GAM run on FeMn2Ti3 (P4/mmm, #123), +3% biaxial strain in the (001) plane (remark: doubtful) finished: density of states within about 0.2 eV of the Fermi level = 1.339 states/eV per atom, spin polarisation near the Fermi level = -46.41 %, largest spin moment on one atom = 2.882 μB, energy relative to the unstrained cell = 5.847 meV/atom, mean in-plane stress, positive in tension = 2.632 GPa
DFT-PBEsol run on LaPtSi (I41md, #109), -1.5% biaxial strain in the (001) plane finished: density of states within about 0.2 eV of the Fermi level = 0.630 states/eV per atom, mean in-plane stress, positive in tension = -2.337 GPa
DFT-r2SCAN run on AlN2Ti (I41/amd, #141) finished: density of states within about 0.2 eV of the Fermi level = 0.271 states/eV per atom
OFR2 run on AgCu4In (Cmmm, #65) finished: density of states within about 0.2 eV of the Fermi level = 0.312 states/eV per atom
DFT-HSE06 run on InCu5Sn2 (Amm2) (remark: doubtful) finished: density of states within about 0.2 eV of the Fermi level = 0.192 states/eV per atom
MS-B86bl run on Ga2Hg2S3Se (Cm, #8) finished: density of states within about 0.2 eV of the Fermi level = 0.376 states/eV per atom
DFT (LDA) run on CuHfTiZn (P4mm, #99), on the lattice of HfTiAuCu finished: density of states within about 0.2 eV of the Fermi level = 0.425 states/eV per atom, mean Fermi velocity = 4.308 10⁵ m/s
DFT (LDA) run on ordered GeS1.5Te0.5 (P3m1, #156) finished: density of states within about 0.2 eV of the Fermi level = 0.388 states/eV per atom
rMS-RPBEl run on Ag2PdPt5 (Immm, #71), -1.6% uniaxial strain along [001] finished: density of states within about 0.2 eV of the Fermi level = 0.956 states/eV per atom, energy relative to the unstrained cell = 1.886 meV/atom, uniaxial stress, positive in tension = -2.363 GPa
DFT-r2SCAN run on L12 Fe3Pt, +1.5% biaxial strain in the (111) plane finished: density of states within about 0.2 eV of the Fermi level = 0.665 states/eV per atom, mean Fermi velocity = 3.680 10⁵ m/s, spin polarisation near the Fermi level = -67.44 %, largest spin moment on one atom = 3.092 μB, energy relative to the unstrained cell = -7.524 meV/atom, mean in-plane stress, positive in tension = -1.704 GPa; vs observed: unstrained Fe3Pt (Pm-3m): ordered moment 2.7 μB (for Fe)
SCAN run on SnPtS2Te2 (P3m1) finished: density of states within about 0.2 eV of the Fermi level = 0.247 states/eV per atom
DFT-HSE06 run on MgRhZn (Imma, #74) finished: density of states within about 0.2 eV of the Fermi level = 0.278 states/eV per atom
DFT-r2SCAN run on Al3Cu2IrY3 (P-62m, #189) finished: density of states within about 0.2 eV of the Fermi level = 0.792 states/eV per atom
MS2 run on AsAuTe (Cm, #8) finished: density of states within about 0.2 eV of the Fermi level = 0.332 states/eV per atom
DFT-r2SCAN run on AlMoNTi (P-6m2, #187) finished: density of states within about 0.2 eV of the Fermi level = 0.502 states/eV per atom
r²SCAN+rVV10 run on PtSSnTe3 (P3m1, #156), +1% uniaxial strain along [11-20], other dimensions held finished: density of states within about 0.2 eV of the Fermi level = 0.347 states/eV per atom, energy relative to the unstrained cell = 0.818 meV/atom, uniaxial stress, positive in tension = 1.077 GPa
WC run on Ni2PdPtV2 (Pmm2, #25), -1.5% biaxial strain in the (100) plane finished: density of states within about 0.2 eV of the Fermi level = 0.838 states/eV per atom, energy relative to the unstrained cell = 7.636 meV/atom, mean in-plane stress, positive in tension = -6.469 GPa
DFT-HSE06 run on Ge5La (Immm, #71), +2.25% biaxial strain in the (100) plane finished: density of states within about 0.2 eV of the Fermi level = 0.368 states/eV per atom, energy relative to the unstrained cell = 8.409 meV/atom, mean in-plane stress, positive in tension = 2.838 GPa
DFT-HSE06 run on AgNSnSr2 (P4/mmm, #123) finished: density of states within about 0.2 eV of the Fermi level = 0.496 states/eV per atom, shear modulus (Hill average) = 29.93 GPa, Young's modulus (Hill average) = 74.80 GPa, elastic constant C11 = 95.95 GPa, elastic constant C12 = 12.54 GPa, elastic constant C13 = 31.48 GPa
DFT-PBEsol run on Al3Y (Pm-3m), on the lattice of Mg3Y finished: density of states within about 0.2 eV of the Fermi level = 0.555 states/eV per atom, Drude plasma energy (mean over directions) = 5.744 eV, resistivity times mean free path, ρλ (mean over directions) = 11.81 10⁻¹⁶ Ω m²
SCAN run on ordered In0.25Al0.75As (I4/mmm, #139) finished: density of states within about 0.2 eV of the Fermi level = 0.459 states/eV per atom
DFT (LDA) run on PbSi3 (C2/m, #12) finished: density of states within about 0.2 eV of the Fermi level = 0.092 states/eV per atom
MS-PBEl run on Ba2CuZn (R3m), at 3 GPa finished: density of states within about 0.2 eV of the Fermi level = 0.836 states/eV per atom, mean Fermi velocity = 3.869 10⁵ m/s
DFT-HSE06 run on AlCuPt2 (P4/mmm, #123) finished: density of states within about 0.2 eV of the Fermi level = 0.164 states/eV per atom, mean Fermi velocity = 6.765 10⁵ m/s